Simulation summary

TaMo3N4 [P-6m2] | PBE | mean density of states in a window of roughly ±0.2 eV centred on E_F: 0.338 states/eV per atom
body-centered cubic Nb, at 20 GPa | PBE | theoretical E_gap: 0.00 eV; vs measured: Nb (Im-3m) at ambient pressure: band gap = 0 eV (a metal, no gap)
rock-salt LiI | r2SCAN | lattice constant a: 5.995 Å | crystallographic density D_x: 4.127 g/cm³ | mean nearest-neighbour distance: 2.997 Å | mean bond length at the I site for 6-fold coordination: 2.997 Å; vs measured: a = 6.023 Å (NaCl structure, 298 K), density = 4.06 g/cm³ (298 K)
Sr3CaO4 [Pm-3m] | PET-OMAD-S (machine-learned potential) | isotropic aggregate V_S: 3.595 km/s | Debye temperature derived from elastic moduli: 469.9 K
MgZnO2 [R-3m], +4.5% biaxial strain in the (0001) plane | rigid-ion Morse (force field) | mean atomic volume: 9.9 Å3/atom
hcp Cd, at 3 GPa | PBEsol | mean density of states in a window of roughly ±0.2 eV centred on E_F: 0.253 states/eV per atom
Ga2YN3 [I-4m2] | PBEsol (remark: without LO-TO splitting) | highest Γ-point phonon frequency: 646 cm^-1
SnSi5 [I-4m2] | PET-OMAD-S (machine-learned potential) | heat of formation: 0.08 eV per atom
rhombohedral LaOF | PBEsol | mean atomic volume: 15.5 Å3/atom; vs measured: volume = 15.96 Å³/atom (diffraction)
ZrRuNiSi2 [I-4m2] | SevenNet-0 (machine-learned potential) | mean atomic volume: 14.8 Å3/atom
cubic BAs [F-43m], +2.4% uniaxial strain along [111] | PBE+D3 (remark: without LO-TO splitting) | highest Γ-point phonon frequency: 688 cm^-1; vs measured: unstrained BAs (zinc blende, F-43m): highest zone-centre phonon = 698 cm⁻¹ (single crystal, 294 K, Raman spectroscopy)
ZnO [F-43m], at 1.5 GPa | PBEsol | mean atomic volume: 11.7 Å3/atom; vs measured: ZnO (P63mc) at ambient pressure: volume = 11.90 Å³/atom (298 K, diffraction)
L12 Ni3Ge, at 8 GPa | r2SCAN (remark: doubtful) | mean density of states in a window of roughly ±0.2 eV centred on E_F: 0.468 states/eV per atom
Nb2Hf2C3 [I4/mmm] | optB88-vdW | mean atomic volume: 13.3 Å3/atom
HfMoVC2 [R3m] | r2SCAN | mean density of states in a window of roughly ±0.2 eV centred on E_F: 0.290 states/eV per atom | Voigt–Reuss–Hill shear modulus: 142.9 GPa | E_VRH: 356.6 GPa | second-order elastic constant C11: 444.5 GPa | second-order elastic constant C12: 112.7 GPa | second-order elastic constant C13: 137.4 GPa
TiAl3-type TaGa3 | PBEsol+SOC | theoretical E_gap: 0.00 eV